GFN1-xTB (tight binding) run on AgBr3 (R-3m) finished: volume per atom = 31.5 Å³ per atom
PBEsol run on AlAs, (001) biaxial strain, ε = -3% finished: volume per atom = 22.2 Å³ per atom; vs observed: unstrained AlAs (F-43m): volume = 22.67 Å³/atom (diffraction)
r2SCAN run on L10 VRh finished: volume per atom = 13.4 Å³ per atom; vs observed: volume = 13.58 Å³/atom (diffraction)
rVV10 run on C4H12Sn (Pnma) finished: volume per atom = 9.7 Å³ per atom